First-principles data

Task: estimate the r²SCAN result for CdCl4Sr in I41/a.
Answer: density 3.47 g/cm3, E_hull (compound itself excluded from the hull) 15 meV atom⁻¹ and E_coh per atom 3.42 eV/atom

Q: What does Boltzmann equation in the hybrid HSE06, with Ba's mass set to 24.3 give for BaMg2O7Si2 in C2/c (temperature: 300, mass of: Ba, mass: 24.3)?
A: The phonon ⟨Γ/ω⟩ at 300 K (HSE06, BTE, modified mass for one element) is 3.33 %, the relative coherence contribution to the lattice thermal conductivity at 300 K (BTE, HSE06, mass of one element modified) is 39.81 %, the four-phonon scattering fraction for heat-carrying phonons at 300 K (BTE, HSE06, one element's mass changed) is 16.9 % and the median mean free path for heat conduction at 300 K from the phonon Boltzmann equation with HSE06 and a modified mass for one element is 10.6 nm.

Q: What does r²SCAN give for Zr4AgIn3 in I4/mmm?
A: The width of the photon-energy range with indefinite permittivity is 0.00 eV, the CIE 1976 a,b chroma is 1, the CIELAB L* is 73, the red–green coordinate a* is 1, the b* (yellowness/blueness) is -1 and the minimum plasma frequency over polarization directions is 2.81 eV.

Q: What does r2SCANh, of the electrons alone, at long wavelengths give for AgBiO8W2 in C2/m?
A: The Δn is 0.090 and the index of refraction (n) is 2.210.

Task: estimate the r2SCAN+rVV10 result for BaBi2OSc2 in P4/mmm.
Answer: atomic volume 25.8 A^3/atom

Q: What does r²SCAN give for CrNa4O5 in I4?
A: The formation energy per atom is -1.82 eV/atom.

Q: What does r²SCAN give for N3Sc2Ti2 in R-3m?
A: The formation energy per atom is -1.82 eV/atom.

Task: estimate the r²SCAN result for Bi5O12Sr3 in Ia-3d.
Answer: atomic volume 17.2 A^3/atom

Q: What does r²SCAN give for a (11-20)-oriented AlCo3Mn2 surface in P-3m1?
A: The work function Φ is 4.56 eV.

Q: What does r²SCAN give for Er2Ni2Sn in P4/mbm?
A: The atomic volume is 19.0 A^3/atom.

Q: What does phonons alone in r2SCAN, at 300 K give for C3Ti2V in Immm?
A: The electron mean free path at 300 K is 4.6 nm and the ρ_ph(300 K) is 27.40 μΩ cm.

Q: What does r2SCAN, with independent particles give for BaAu3Bi3 in P63/m?
A: The film extinction coefficient at 193 nm is 1.82, the film refractive index at 193 nm is 1.24 and the layer thickness d (OD = 3, λ = 193 nm) is 61 nm.

Task: estimate the r²SCAN result for N4Ti2Zr in Cmcm.
Answer: formation energy per atom -1.73 eV/atom

Task: estimate the r²SCAN result for MnFe2Co3 in P4/mmm.
Answer: formation energy per atom -0.23 eV/atom

Task: estimate the r²SCAN result for NiZr2N2 in I4/mmm.
Answer: net magnetic moment μ 0.00 μB per atom

Task: estimate the PBEsol, with HSE06's band energies result for KO3Sb in R-3.
Answer: percentage of hole resistivity due to acoustic phonon scattering (rounded to the nearest 5%) 5 %, hole momentum relaxation time 2 fs, c-axis hole mobility (tetragonal, trigonal or hexagonal crystal) 0.0 cm2/V·s, hole mobility μ_h along the most favorable axis, calculated with full matrix elements 1 cm2/V·s, magnitude of the Seebeck coefficient at a hole concentration of 10¹⁸ cm⁻³ in that model 800 uV/K and hole density-of-states effective mass (HSE06 bands) 20.87 m₀

Task: estimate the derived from AMSET without the carriers' screening of phonons (r2SCAN's bands fitted to HSE06's, with spin-orbit coupling), and from the phonons' Boltzmann equation (r2SCAN+rVV10) result for AgGaTe3Zn in C2221 (temperature: 600, bands: hse06, carriers: holes, doping: 19).
Answer: figure of merit zT at 600 K and optimal hole doping, with κ_l scaled from its 300 K value 0.61

Task: estimate the r²SCAN result for MgN4Nb3 in Cmmm.
Answer: bulk modulus K 284 GPa

Q: What does r²SCAN give for Ga4O9Sb2 in Pbam?
A: The atomic volume is 12.8 A^3/atom.

Q: What does a fit to the RPA's screening (on r2SCAN's bands) give for BN in Fmm2?
A: The inverse range of the dielectric screening is 1.42 Å⁻¹.

Task: estimate the r²SCAN result for In4SbTe3 in I4/mmm.
Answer: density 6.77 g/cm3, E_hull (compound itself excluded from the hull) 84 meV atom⁻¹ and DOS(E_F) 0.34 per eV per atom

Q: What does r²SCAN give for TiTa5C4 in C2/m?
A: The ratio of the second-largest to the largest principal plasma energy is 0.85, the planar-surface α_s is 47 %, the daylight transmittance at a film thickness of 200 nm is 0.00 %, the plasmonic quality factor −ε_1/ε_2 at 555 nm is 0.00, the spectral reflectance at 555 nm is 49 % and the reflectance contrast between polarisations at 555 nm is 3 points.

Q: What does Ziman's formula (on r2SCAN's electron-phonon coupling, with PBEsol's spin-orbit correction) give for CHfInNb in P-6m2 (spin-orbit: if heavy)?
A: The (1/ρ)(dρ/dT) of the phonon-limited resistivity at 300 K in r2SCAN with any SOC correction is 0.385 % per K.

Task: estimate the r2SCAN+rVV10 result for Bi3O6Sc in R-3.
Answer: IR intensity of the strongest mode 2196 km/mol per formula unit, summed intensity of all IR-active modes per unit volume 71.82 km/mol per Å³, strength of the most intense infrared absorption line normalised to the summed strength of all lines 19 % and ω_max(Γ) without LO-TO splitting 633 cm⁻¹

Q: What does r²SCAN give for B19 IrMo?
A: The shear elastic modulus is 182 GPa and the E-modulus is 462 GPa.

Q: What does r²SCAN give for a (021)-oriented HfNa2Te3 surface in C2/m?
A: The surface energy σ is 0.32 J m⁻².

Task: estimate the PBE0 result for O3SrZr in Pnma.
Answer: static relative permittivity 35.3
Experiment gives it a static permittivity of 32 (orthorhombic perovskite, 300 K, parallel-plate capacitance).

Q: What does HSE06 give for AlCuSeTe in Cc?
A: The computed band gap is 2.22 eV.

Task: estimate the r2SCAN+U+rVV10 result for LaMoO3 in Pnma.
Answer: shear elastic modulus 69 GPa and E-modulus 183 GPa

Q: What does full matrix elements in PBEsol, on HSE06's bands give for CuPt-ordered AsGa2P (remark: not converged)?
A: The electron mobility calculated with full electron–phonon matrix elements is 1800 cm2/V·s.

Q: What does r2SCAN+rVV10 give for GeK2P2 in Ibam?
A: The net magnetic moment μ is 0.00 μB per atom.

Q: What does r2SCAN+rVV10 give for a (001)-oriented Al4RhSr surface in Pmma?
A: The surface energy σ is 1.06 J m⁻².